Simulation summary

Calculations on ZrCoZn (space group #63) (+1.6% uniaxial deformation along [001], cell otherwise fixed) with DFT-HSE06 yield a calculated VBM–CBM gap of 0.00 eV.

With SevenNet-0+D3(BJ) (machine-learned potential), we obtain for Hf2H4Se3S (space group Cm) (remark: doubtful: it relaxed to a cell whose proportions differ from the given one's by over 8%) a θ_D from the mean sound velocity of 226.6 K.

With DFT-HSE06, we obtain for CaLi2SiSTe3 (space group #8) (remark: without LO-TO splitting) a top zone-centre optical mode of 507 cm-1.

Calculations on SrAl2O4 (space group Pnma) (at 5 GPa) with vdW-DF3-opt1 yield a calculated minimum direct energy gap of 4.598 eV. Experiment gives SrAl2O4 (P21) at ambient pressure a band gap of 6.5 eV.

Calculations on CuAgCdSiTe4 (space group #82) with DFT-PBEsol yield a calculated minimum direct energy gap of 0.267 eV.

Calculations on NaGaTe2 (space group #115) with PET-MAD-S 1.6 (machine-learned potential) yield an E_f of -0.68 eV atom⁻¹.

With EAM (force field), we obtain for TiMo7 (space group Im-3m) a mean atomic volume of 15.8 Å³ per atom.

With DFT-r2SCAN, we obtain for TiRuCoGa (space group #216) an E_f of -0.61 eV atom⁻¹.

Calculations on MgGa4 (space group I4/m) with MACE-MPA-0 (machine-learned potential) (remark: without LO-TO splitting) yield a top zone-centre optical mode of 196 cm-1.

Calculations on ScZrIn6 (space group P4/mmm) with MS2 yield a DOS within ~0.2 eV of E_F of 0.393 states/eV per atom.

With DFT-r2SCAN, we obtain for Mg5SSe3Te (space group #160) an E_f of -1.40 eV atom⁻¹.

With DFT-r2SCAN, we obtain for Hg3ZnSeTe3 (space group #160) a lattice parameter a of 4.497 Å, a lattice constant c of 44.15 Å, a crystallographic density D_x of 7.272 g/cc and a mean nearest-neighbour distance of 2.709 Å.

Calculations on CaAl2Se4 (space group #97) with DFT-PBEsol yield a Voigt–Reuss–Hill shear modulus of 21.30 GPa, an E_VRH of 53.82 GPa, a C11 of 49.41 GPa, a C12 of 30.08 GPa and a C13 of 19.65 GPa.

Calculations on ZrNbFe2 (space group #123) with DFT-r2SCAN yield a mean atomic volume of 15.5 Å³ per atom.

Calculations on Li2SnO3 (space group #15) with SevenNet-0 (machine-learned potential) yield an E_f of -1.88 eV atom⁻¹.

With r2SCAN+D3(BJ), we obtain for TeOCl2 (space group #29) (remark: doubtful: it relaxed to a cell whose proportions differ from the given one's by over 8%) a lowest zone-centre optic mode frequency (negative when imaginary) of 13.48 cm-1.